r²SCAN predicts that tetragonal hafnium oxide HfO2 (space group P42/nmc) has a theoretical band gap of 5.3 eV. In the lab, HfO2 (phase not stated) shows a band gap of 5.68 eV (approximate value).
r2SCAN+rVV10 gives tetragonal thallium tin telluride Tl4SnTe3 (space group I4/mcm) a theoretical band gap of 0.2 eV.
DD-r2SCANH gives B1 MgO a theoretical band gap of 8.7 eV. Experiment gives MgO (Fm-3m) a band gap of 7.7 eV (direct, optical).
GW (G0W0@r2SCAN) gives CsGeBr3 (space group Amm2) (start: r²SCAN) a theoretical band gap of 1.9 eV.
r2SCAN+rVV10 predicts that tetragonal indium tin fluoride InSnF5 (space group P4) has a theoretical band gap of 3.6 eV.
HSE06 gives β-Ga2Se3 (space group Cc) a theoretical band gap of 2.1 eV. Measurements on it find a band gap of 2.04 eV (β, 77 K, indirect, electroabsorption).
HSE06 gives triclinic cesium copper palladium sulfide Cs4Cu2PdS6 (space group P-1) a theoretical band gap of 2.1 eV.
r²SCAN predicts that orthorhombic lutetium iridium germanide LuIrGe (space group Pnma) has a theoretical band gap of 0.0 eV.
r2SCANh gives monoclinic SnHgP2Se6 (space group P21) a theoretical band gap of 2.2 eV.
HSE06 gives trigonal strontium lead antimonide SrPb2Sb2 (space group P-3m1) a theoretical band gap of 0.1 eV.
r²SCAN gives hexagonal Ti5Si3C (space group P63/mcm) a theoretical band gap of 0.0 eV.
r²SCAN predicts that tetragonal potassium calcium tantalum sulfide KCa4Ta3S12 (space group I-42d) has a theoretical band gap of 2.7 eV.
HSE06 predicts that monoclinic CsWO4H (space group P21) has a theoretical band gap of 4.8 eV.
r²SCAN gives tetragonal BaPdSn3 intermetallic (space group I4mm) a theoretical band gap of 0.0 eV.
HSE06 gives beta-SnF2 (space group P212121) a theoretical band gap of 4.2 eV.
r2SCAN+rVV10 gives WC-type ZrS a theoretical band gap of 0.0 eV. In experiments on ZrS (NaCl type, Fm-3m), the band gap is 0 eV (a metal, no gap).
DD-r2SCANH with spin-orbit coupling predicts that fluorite ZrO2 has a theoretical band gap of 5.6 eV. Experimentally, it has a band gap of 5.8 eV (cubic fluorite, indirect).
r2SCAN+rVV10 gives trigonal Sb2O3 (space group P321) a theoretical band gap of 2.4 eV. In experiments on Sb2O3 (senarmontite, Fd-3m), the band gap is 4.2 eV.
r2SCAN+rVV10 predicts that monoclinic SbB3O6 (space group C2) has a theoretical band gap of 4.3 eV.
r²SCAN gives hexagonal PdBe4Zn intermetallic (space group P63mc) a theoretical band gap of 0.0 eV.
HSE06 predicts that monoclinic NbSBr3 (space group C2) has a theoretical band gap of 2.6 eV.
PBEsol gives cubic MoZn7 intermetallic (space group Fm-3m) a theoretical band gap of 0.0 eV.
r²SCAN predicts that theta-Al2O3 (space group C2/m) has a theoretical band gap of 5.5 eV. In experiments on it, the band gap is 7.4 eV (θ).
HSE06 predicts that monoclinic LaSBr (space group P21/c) has a theoretical band gap of 3.7 eV.
r2SCAN+rVV10 gives monoclinic cesium zirconium tin telluride Cs2ZrSnTe4 (space group P2/c) a theoretical band gap of 1.0 eV.
HSE06 gives La2BiO4Cl (space group P4mm) a theoretical band gap of 2.8 eV.
HSE06 gives schiavinatoite (NbBO4) a theoretical band gap of 4.3 eV.
GW (G0W0@r2SCAN) predicts that GeTe (space group Pmn21) (start: r²SCAN) has a theoretical band gap of 0.6 eV. In the lab, GeTe (R3m) shows an optical gap of 0.8 eV (crystalline, approximate absorption edge, probably Burstein-shifted above the true gap).
r2SCAN+rVV10 predicts that 2H-MoSeS has a theoretical band gap of 1.0 eV. When MoSeS (P3m1) is measured, the optical gap is 1.78 eV (film, 1 layer, 0 K, photoluminescence of the neutral exciton).
DD-r2SCANH with spin-orbit coupling predicts that Cd2SbI (space group P-4m2) has a theoretical band gap of 1.6 eV.
HSE06 predicts that rhombohedral Th2COF2 (space group R3m) has a theoretical band gap of 2.9 eV.
r2SCAN+rVV10 gives wurtzite InAs (space group P63mc) a theoretical band gap of 0.2 eV. In the lab, InAs (wurtzite, P63mc) shows a band gap of 0.44 eV (nanostructure, 300 K, polarized photocurrent spectroscopy).